GdTa7O19 in P-6c2 by r2SCAN, at 300 K with vibrations -> mean atomic volume at T = 300 K (r²SCAN, lattice vibrations included) 12.47 Å^3/atom
Nb4VO5 in #123 by PBEsol (remark: the magnetic order is undecided) -> largest atom-resolved magnetic moment 0.54 μ_B, spontaneous magnetization 0.02 T, absolute spin polarisation at the Fermi level 8 %
DyFe3Te4 in #12 by r2SCAN (remark: 4f moments left out) -> magnetization M 0.0 μB per atom
Ba2CdSe3 in #62 by HSE06 -> calculated band gap Eg 2.6 eV
DyLuIrAu in #216 by r2SCAN -> electron-phonon resistivity at 300 K 12 μΩ·cm
CoScO3 in #161 by G₀W₀@r2SCAN, with spin-orbit coupling where it matters, averaged at 300 K, over all directions -> average effective mass of holes in one-shot GW 6.61 m₀
SiS in Cmc21 by strained cells' stresses (r2SCAN+rVV10) -> longitudinal elastic modulus (AMSET input) 61 GPa
RbFeSiO4 in #4 by r2SCAN+U+rVV10 -> compression modulus 40 GPa
RbBa2TiO4F in #140 by HSE06 -> calculated band gap Eg 5.3 eV
BiRe2O6 in #15 by r2SCAN -> volume per atom 12 Å^3/atom
RhIrSe3 in #148 by r2SCAN+rVV10 -> magnetization M 0.0 μB per atom
VO2 in #129 by r2SCAN+U -> volume per atom 11 Å^3/atom [experimental value: VO2 (P21/c): volume = 9.84 Å³/atom (diffraction)]